According to HSEsol, BaAlSiN3 (P21) has a bulk modulus K of 173 GPa. At the r²SCAN level, SrCdCu4O6 (Pmm2) ((001) plane strained biaxially by +1.2%) shows a theoretical band gap of 0.00 eV. According to r²SCAN, MgCdSTe (R3m) ((0001) plane strained biaxially by +1%) has an out-of-plane strain ε⊥ for the (0001) orientation of -0.731 %. At the PBEsol+SOC level, Fe2CoPt2Ni (P4mm) shows a density of states within about 0.2 eV of the Fermi energy of 1.073 states/eV per atom, a max. atomic spin moment ms of 2.852 Bohr magnetons and a maximum absolute m_orb over all atomic sites of 0.087 Bohr magnetons. At the r2SCAN+rVV10 level, VFe4Pd (F-43m) (lattice fixed to that of NbFe4Pd) (remark: doubtful) shows a density of states within about 0.2 eV of the Fermi energy of 0.597 states/eV per atom, a spin polarization near EF of -56.37 % and a max. atomic spin moment ms of 2.774 Bohr magnetons. At the SevenNet-0 (machine-learned potential) level, HfAu5Al (P4/mmm) (remark: doubtful: it relaxed to a cell whose proportions differ from the given one's by over 8%) shows a heat of formation of -0.41 eV atom⁻¹. At the rVV10 level, Pt3TeS2Se3 (Cm) (-3% uniaxial strain along [010], other dimensions held) shows a lowest optical-branch frequency at the BZ center (negative for an imaginary mode) of 68.11 cm⁻¹. At the GGA-PBEsol level, Co2NbSi2 (I4/mmm) ((100) plane strained biaxially by +0.8%) (remark: without LO-TO splitting) shows a top zone-centre optical mode of 550 cm⁻¹. At the PET-OMAD-S (machine-learned potential) level, InAlN2 (Pmm2) shows a θD^el of 513.5 K. At the SOGGA level, Mg3Pt6CoNi2 (C2/m) shows a heat of formation of -0.40 eV atom⁻¹. At the PET-OMAD-S (machine-learned potential) level, Ga3BAs2Sb2 (Pmm2) shows a θD^el of 297.9 K. At the GGA-PBEsol level, Mg4Bi2AsPO12 (Amm2) (under 3 GPa pressure) (remark: without LO-TO splitting) shows a top zone-centre optical mode of 1104 cm⁻¹. According to GGA-PBEsol, monoclinic wolframite-type CuWO4 ((010) plane strained biaxially by +2%) (remark: not the ground state) has a total magnetic moment per atom of 0.16 Bohr magnetons per atom. According to r²SCAN, Ca2LaTaSe6 (R-3) has a lowest optical-branch frequency at the BZ center (negative for an imaginary mode) of 39.00 cm⁻¹. According to LAK, ε-HfH2 has a density of states within about 0.4 eV of the Fermi energy of 0.175 states/eV per atom. According to r²SCAN, In7N2P4As (R3m) (-0.75% uniaxial strain parallel to [11-20]) has an avg. transverse strain εT of 0.224 %. At the MACE-MPA-0 (machine-learned potential) level, Ga5AlSb6 (R3) (remark: without LO-TO splitting) shows a top zone-centre optical mode of 282 cm⁻¹. According to MACE-MPA-0 (machine-learned potential), PtNi2Cu3 (P-6m2) has a C44 of 43.92 GPa, a Hill-averaged Poisson ratio of 0.333, a longitudinal sound velocity vl (polycrystalline) of 4.647 km/s, a transverse sound velocity vt of the polycrystalline aggregate of 2.327 km/s and a θD^el of 334.7 K. According to MACE-MPA-0 (machine-learned potential), BaMg3Se4 (P63/mmc) has a bulk modulus K of 53 GPa. According to GGA-PBEsol, BiAsO4 (Pbcn) has a lowest optical-branch frequency at the BZ center (negative for an imaginary mode) of 46.02 cm⁻¹, a mean clamped-ion dielectric constant of 5.381 and an orientationally averaged refractive index in the long-wavelength limit of 2.320. Experiment gives BiAsO4 (tetrarooseveltite, scheelite type, I41/a) a refractive index of 2.2 (at 589 nm, mean index). At the PET-OMAD-S (machine-learned potential) level, Hf3NbBi2P2 (P3m1) shows a Hill shear modulus of 59.24 GPa, a Hill Young's modulus EH of 152.8 GPa, a C11 of 173.4 GPa, a C12 of 83.58 GPa, a C13 of 100.9 GPa and a C33 of 174.4 GPa. At the SevenNet-l3i5 (machine-learned potential) level, Pd3Si2 (R-3m) shows a bulk modulus K of 129 GPa. At the HSE level, GeSi2 (P-3m1) (at 0.5 GPa) shows a theoretical minimum direct energy gap of 1.959 eV. According to GGA-PBEsol, Na2AgPO4 (I-42m) (remark: without LO-TO splitting) has a top zone-centre optical mode of 967 cm⁻¹. According to WC, Ruddlesden-Popper Sr3Fe2O6 (I4/mmm) (remark: not the ground state) has a total magnetic moment per atom of 0.80 Bohr magnetons per atom. According to LDA, CsZnI3 (Cmc21) (remark: doubtful: it relaxed to a cell whose proportions differ from the given one's by over 8%) has a cell volume per atom of 39.4 Å³/atom. According to GGA-PBEsol, In2CS (I-42d) (remark: without LO-TO splitting) has a top zone-centre optical mode of 616 cm⁻¹. According to HSE06+BSE, CaPb3F8 (Pm-3m) has a lowest direct exciton binding energy of 0.991 eV, an E_opt (first bright exciton) of 4.794 eV and a refractive index at 589 nm including excitonic effects of 1.945. At the GGA-PBEsol level, chalcopyrite CuInS2 (I-42d) (-1.5% biaxial strain in the (001) plane) shows a cell volume per atom of 20.5 Å³/atom. When unstrained CuInS2 (I-42d) is measured, the volume is 21.22 Å³/atom (diffraction). At the rSCAN level, CuGaSn (F-43m) shows a cell volume per atom of 18.9 Å³/atom. According to GGA-PBEsol, Ba3Ti2O6 (I4/mmm) has a lowest optical-branch frequency at the BZ center (negative for an imaginary mode) of 68.45 cm⁻¹. At the r²SCAN level, Fe5S4 (I4/m) shows a density ρ of 4.926 g/cm³, a mean nearest-neighbour distance of 2.401 Å, a lattice parameter a of 8.947 Å, a length of lattice vector c of 3.432 Å and an avg. distance from Fe to its 5 NNs of 2.458 Å.